Calculated properties

According to rVV10, Ta3S2 (space group I4/mmm) (remark: doubtful: two programs disagree under rVV10) has a volume per atom of 18.1 Å3/atom. When Ta3S2 (Aem2) is measured, the volume is 18.05 Å³/atom (diffraction).
At the SCAN level, aluminium diboride (AlB2) (space group P6/mmm) (+1.2% strain applied along the [11-20] axis) shows a volume per atom of 8.6 Å3/atom.
According to HSE06+D3(BJ), 1T-NbTe2 (space group P-3m1) (at 1 GPa) has a volume per atom of 23.5 Å3/atom. In experiments on NbTe2 (C2/m) at ambient pressure, the volume is 26.20 Å³/atom (diffraction).
According to MACE-MPA-0 (machine-learned potential), Pd3Si2 (space group R-3m) (+2.4% biaxial strain in the (0001) plane) has a volume per atom of 15.3 Å3/atom.
At the r2SCAN meta-GGA level, SnZrCl6 (space group R-3) shows a volume per atom of 28.0 Å3/atom.
At the r2SCAN meta-GGA level, VFeF6 (space group R-3) (under biaxial strain of -1% in the (0001) plane) shows a volume per atom of 12.4 Å3/atom.
According to DFT-LDA, yttrium oxyselenide (Y2O2Se) (space group P-3m1) has a volume per atom of 16.5 Å3/atom.
At the r2SCAN+SOC level, HfV3CN2 (space group Imm2) shows a volume per atom of 10.7 Å3/atom.
According to HSE06 hybrid DFT, Mg4IrCuIn2 (space group P-6m2) has a volume per atom of 19.5 Å3/atom.
At the DFT-LDA level, Hf2Zr2O (space group P-3m1) shows a volume per atom of 17.7 Å3/atom.
According to PET-OMAD-S (machine-learned potential), GeSiN2O (space group Cc) has a volume per atom of 12.9 Å3/atom.
At the DFT-LDA level, ScSn2 (space group Cmcm) shows a volume per atom of 22.1 Å3/atom.
According to rev-vdW-DF2, CaCuZn2Sn (space group Fmm2) has a volume per atom of 20.6 Å3/atom.
At the rev-vdW-DF2 level, TeS2 (space group P-3m1) shows a volume per atom of 24.2 Å3/atom.
At the DFT-LDA level, strontium monotelluride (SrTe) (space group P63/mmc) (under an applied pressure of 1.5 GPa) shows a volume per atom of 34.0 Å3/atom.
At the r2SCAN+D3(BJ)-ATM level, mercury(II) selenide (HgSe) (space group P42/mnm) shows a volume per atom of 30.7 Å3/atom. As measured, HgSe (F-43m) has a volume of 28.15 Å³/atom (diffraction).
At the HSE06 hybrid DFT level, Nb6MoW3 (space group Amm2) shows a volume per atom of 16.8 Å3/atom.
At the SG4 level, Zn2PbSiN4 (space group Pm) shows a volume per atom of 12.5 Å3/atom.
According to r2SCAN+rVV10, MgCd7SSe7 (space group P3m1) has a volume per atom of 27.7 Å3/atom.
According to GGA-PBEsol, La4ZrPb3O4 (space group I4mm) has a volume per atom of 23.6 Å3/atom.
At the DFT-LDA level, CaMnRhP2 (space group I-4m2) (-1% strain applied along the [100] axis) shows a volume per atom of 14.6 Å3/atom.
At the GGA-PBEsol level, GaAlAsSb (space group Pmc21) shows a volume per atom of 25.7 Å3/atom.
According to GGA-PBEsol, Ga2Al4N5P (space group P3m1) has a volume per atom of 12.0 Å3/atom.
At the HSE06 hybrid DFT level, CaMg7O8 (space group P3m1) shows a volume per atom of 12.4 Å3/atom.
According to mBEEF, CsK2Br3 (space group P-3m1) has a volume per atom of 40.9 Å3/atom.
According to revM06, Pb4Se3Te (space group Cmmm) has a volume per atom of 31.2 Å3/atom.
At the PET-OMAD-S+D3(BJ) (machine-learned potential) level, CsRb2Au3P2 (space group R-3m) shows a volume per atom of 26.4 Å3/atom.
At the SG4 level, Ag2AsS3 (space group Imm2) shows a volume per atom of 21.4 Å3/atom.
According to PET-OMAD-S (machine-learned potential), chalcopyrite cadmium tin diarsenide (space group I-42d) has a volume per atom of 28.0 Å3/atom.
At the GGA-PBEsol level, ordered W0.5Mo0.5O3 (space group R3m) (under an applied pressure of 2 GPa) shows a volume per atom of 13.8 Å3/atom.
At the HSE06 hybrid DFT level, Sc2GaZr3N6 (space group C2/m) shows a volume per atom of 11.4 Å3/atom.
At the GGA-PBEsol level, AgPbBr3 (space group Pm) shows a volume per atom of 35.7 Å3/atom.